{"compound": "In3Ir2RhZr3", "space_group": "P-62m", "method": "GGA-PBEsol", "N(E) within ~0.2 eV of E_F [states/eV per atom]": 0.527, "Voigt–Reuss–Hill shear modulus [GPa]": 54.17, "VRH Young's modulus [GPa]": 145.9, "C11 [GPa]": 243.1, "C12 [GPa]": 152.9, "C13 [GPa]": 131.2}
{"compound": "Co5Ni3Pt2", "space_group": "Amm2", "method": "GGA-PBEsol", "magnetic moment [μB/atom]": 1.15}
{"compound": "Co3CuSe4S4", "space_group": "C2/m", "method": "PET-OMat-S (machine-learned potential)", "remark": "doubtful: it includes the strain energy of another functional's geometry", "heat of formation [eV atom⁻¹]": -0.23}
{"compound": "Fe3C", "space_group": "P6322", "method": "GGA-PBEsol", "computed band-gap energy [eV]": 0.00, "experiment": "Fe3C (Pnma): band gap 0 eV (a metal, no gap)"}
{"compound": "CuFeGa2", "space_group": "P4/mmm", "system": "+2.4% uniaxial strain along [001], other dimensions held", "method": "DFT-LDA", "remark": "doubtful: it relaxed to a cell whose proportions differ from the given one's by over 8%", "magnetic moment [μB/atom]": 0.20}
{"compound": "kyanite (Al2SiO5)", "space_group": "P-1", "method": "r²SCAN", "a-axis length [Å]": 5.568, "b lattice parameter [Å]": 7.123, "unit cell dimension c [Å]": 7.851, "density ρ [g/cc]": 3.671, "avg. NN distance r_NN [Å]": 1.717, "minimum first-shell distance around O [Å]": 1.623, "experiment": "a = 7.126, b = 7.852, c = 5.572 Å (single crystal, single-crystal X-ray diffraction, on the paper's own axes), density 3.6 g/cm³ (kyanite, from specific gravity)"}
{"compound": "Co2CuPt", "space_group": "P4mm", "method": "HSE", "magnetic moment [μB/atom]": 1.03}
{"compound": "BaSrAu2S2Br2", "space_group": "P4mm", "method": "GGA-PBEsol", "N(E) within ~0.2 eV of E_F [states/eV per atom]": 0.403}